When RbCrSe2 (R3m, no. 160) is calculated with r2SCAN+rVV10, the volume is 24 Å3/atom.
When Ga16Sn7OsO32 (Cm, no. 8) is calculated with r²SCAN, the volume is 15 Å3/atom.
We ran r²SCAN on corundum-type Mg4Ta2O9 (P-3c1) and found that its self-trapped hole level depth is 2.28 eV and its EST(h⁺) is 0.862 eV.
We ran r²SCAN on Tb6C3Se2 (C2/m, no. 12) and found that its formation energy is -1.1 eV per atom.
When Pd3Se4 (R-3m, no. 166) is calculated with r²SCAN, the formation energy is -0.1 eV per atom.
When Sc2SbS (Pnma) is calculated with r²SCAN, the density is 4.58 g/cm^3, the E_hull (compound itself excluded from the hull) is -9 meV/atom, the cohesion energy is 5.02 eV per atom and the electronic DOS g(EF) is 0.36 per eV per atom.
When a (11-21)-oriented surface of HfRuP (P-62m, no. 189) is calculated with the study of adsorption in HSE06 (starting from r2SCAN's structures), the hydrogen adsorption energy calculated with the HSE06 hybrid functional is -1.117 eV.
When a (11-1)-oriented surface of Rb2GeS3 (C2/m, no. 12) is calculated with r²SCAN, the valence band maximum below the vacuum level is 4.7 eV.
When Y2Si3O3N4 melilite is calculated with DD-RSH-CAM with spin-orbit coupling, the computed DD-RSH-CAM minimum direct gap minus fundamental gap is 0.74 eV.
We ran r²SCAN on NaSr3Be3(BO3)3F4 (R3m, no. 160) and found that its volume is 12 Å3/atom. When it is measured, the volume is 11.38 Å³/atom (93 K, diffraction).
When Dy2O2(SO4) (C2/c) is calculated with HSE06 (remark: 4f levels left out), the computed Eg^dir is 7.19 eV.
When HoRuGa3 (Pm-3m, no. 221) is calculated with PBEsol, the formation energy is -0.6 eV per atom.
When Mg7MoBe8Si16P32 (I-4) is calculated with r²SCAN, the bulk elastic modulus is 89 GPa.
We ran r2SCAN+U on YCoW2O8 (P1) and found that its shear modulus is 46 GPa and its tensile modulus is 124 GPa.
When the (061) surface of Mn3Al2B2 (Cmmm) is calculated with RPBE, the RPBE ΔE_ads(*H) is -0.42 eV, the RPBE ΔE_ads(*S) is -1.85 eV and the hydrogen adsorption energy minus sulfur adsorption energy calculated with the RPBE functional is 1.43 eV.
We ran r²SCAN on TiVCu2 (P4/nmm, no. 129) and found that its volume is 13 Å3/atom.
When Cs2CaCl4 (I4/mmm, no. 139) is calculated with r²SCAN, the Wulff shape elongation is 1, the equilibrium crystal shape (ECS) flatness is 1.84, the surface area fraction of the dominant form on the equilibrium crystal shape is 50 %, the mean surface energy of the equilibrium morphology is 0.16 J/m², the formation energy of a 5 nm nanoparticle is -2.469 eV per atom and the sphericity of the Wulff shape is 0.80.
When Ca4Ti4O11 (P1, no. 1) is calculated with r2SCAN+U, the maximum local moment m_max is 0.69 μB, the net magnetization is 0.00 T and the energy of the lowest non-ferromagnetic order relative to the ferromagnetic state is -28 meV per magnetic atom.
We ran a hybrid's calculation of manganese's light (HSE06 ΔSCF on r2SCAN+U's structure, scaled to measurement) on takedaite (tricalcium diborate) and found that its emission energy Eem of Mn²⁺ is 2.241 eV.
We ran r2SCAN+rVV10 on Sc6Cu2Al (Immm, no. 71) and found that its Wulff shape elongation is 1.01, its equilibrium crystal shape (ECS) flatness is 1.02, its surface area fraction of the dominant form on the equilibrium crystal shape is 22 %, its mean surface energy of the equilibrium morphology is 1.57 J/m², its formation energy of a 5 nm nanoparticle is 0.019 eV per atom and its sphericity of the Wulff shape is 0.97.
When a (001)-oriented surface of ScMgCo4B4 (P4/mmm, no. 123) (without spin polarization) is calculated with r²SCAN, the specific surface energy is 1.6 J/m².
We ran r2SCAN+U on Ba2V2O7 (barium pyrovanadate) (P-1, no. 2) and found that its magnetization M is 0.0 μ_B/atom.
We ran the study of doping limits (r2SCAN, against HSE06's band edges) on Zn2GeSiP4 (I-4, no. 82) and found that its EC − EF at the n-type doping limit is 0.089 eV and its p-type pinning level E_pin − E_VBM is -0.05 eV.
When CuHg2GaSe4 (I-42m, no. 121) is calculated with r²SCAN, the lowest formation energy of an AB + BA antisite defect pair is 0.06 eV.
We ran HSE06 on ordered AlSb0.5As0.5 (P-4m2, no. 115) and found that its hole Fermi surface complexity factor (HSE06) is 0.8, its hole mass mh along the lowest-mass direction with the HSE06 hybrid functional is 0.34 m_0, its HSE06-calculated hole mass mh along the highest-mass direction is 0.57 m_0, its minimum vertical separation between the two highest valence bands near the VBM (HSE06) is 0.11 eV, its assured valence-band Fermi surface complexity factor Nv*K* from HSE06 is 0.8 and its assured hole density-of-states effective mass (HSE06) is 0.33 m_0.
We ran r²SCAN on a (010)-oriented surface of Sc6Ni2Ge (Immm, no. 71) (without spin polarization) and found that its specific surface energy is 1.5 J/m².
When Pt2Ge3 (Pnma, no. 62) is calculated with r²SCAN, the formation energy is -0.4 eV per atom.
When SrMn4O8 (P21/c, no. 14) is calculated with r²SCAN, the formation energy is -2.3 eV per atom.
When Ag2HgGeSe4 (I-4) (elements: metals) is calculated with r2SCAN+rVV10, the lowest formation energy of an AB + BA antisite defect pair is 0.11 eV.
When Ti5Te4 (I4/m, no. 87) is calculated with PBEsol, the bulk elastic modulus is 78 GPa.
We ran the study of a defect (r2SCAN, against HSE06's band edges) on Sn on Se's site in MgBeSe2 (I-42d) and found that its E_f(defect) at EF = (EV + EC)/2 for the most favorable chemical potentials is 3.08 eV.
When Y2AsO (Pmmn, no. 59) is calculated with r2SCAN+rVV10, the E_surf for the lowest-energy termination of the most easily formed face is 1.15 J/m² and the work function Φ for the most stable facet and termination is 4.08 eV.